Simulation summary

GGA-PBEsol gives hexagonal VRbCl3 (P63/mmc, no. 194) (biaxially strained by +1.5% in the (0001) plane) a calculated band gap of 0.24 eV.

GGA-PBEsol gives orthorhombic AuIrLa2Si2 (Imm2, no. 44) an atomic volume of 21.9 Å3/atom.

MACE-MPA-0 (machine-learned potential) predicts that AlBN2 (P-6m2) (remark: doubtful: it includes the strain energy of another functional's geometry) has a heat of formation of -0.43 eV atom⁻¹.

r²SCAN gives hexagonal GST-225 (P-3m1, no. 164) a calculated band gap of 0.20 eV. Experimentally, it has an optical gap of 0.5 eV (hexagonal).

HSE03 gives tetragonal Ta2SrLi2O7 (I4/mmm, no. 139) (biaxially strained by -1.2% in the (001) plane) a calculated band gap of 3.42 eV. When unstrained Ta2SrLi2O7 (I4/mmm) is measured, the band gap is 3.9 eV (powder, diffuse reflectance).

GGA-PBE gives tetragonal VLiF4 (I41md, no. 109) (biaxially strained by +2.4% in the (100) plane) a total magnetic moment per atom of 0.33 μB per atom.

GGA-PBEsol gives tetragonal Al2YLuO6 (P4/mmm, no. 123) an atomic volume of 9.9 Å3/atom.

rev-vdW-DF2 gives rhombohedral SnSiP2 (R3m, no. 160) a heat of formation of -0.01 eV atom⁻¹.

GGA-PBEsol gives rhombohedral Al2YLaO6 (R32, no. 155) (biaxially strained by -3% in the (10-10) plane) an atomic volume of 10.0 Å3/atom.

r2SCANh gives Pb2TiHfO6 (Amm2) a calculated band gap of 3.38 eV.

rVV10 predicts that trigonal MgGe3Zn2O6 (P3m1, no. 156) (remark: doubtful) has a harmonic mean of the directional hole effective masses of 0.955 m₀.

MS2 gives Na3Cl2F (I4/mmm) (on the lattice of Ag3Cl2F) a calculated smallest direct gap of 5.587 eV.

r²SCAN gives cubic FeVSb (remark: doubtful: a missing or small moment may come from starting with too little spin, or none) a crystallographic density D_x of 7.970 g/cm^3, an average nearest-neighbor distance of 2.491 angstrom and a cell parameter a of 5.754 angstrom. In the lab, it shows a = 5.83 Å (half-Heusler).

revTPSS gives orthorhombic FeCaOS (Cmc21, no. 36) (at a pressure of 4 GPa) a total magnetic moment per atom of 0.00 μB per atom.

PET-OMat-S (machine-learned potential) gives monoclinic Ni4SiGe3 (Pm, no. 6) an atomic volume of 13.3 Å3/atom.

GLLB-SC gives orthorhombic Si3Ge2Sn (Imm2, no. 44) (uniaxial strain ε = -2.4% along [100]) a calculated band gap of 0.46 eV.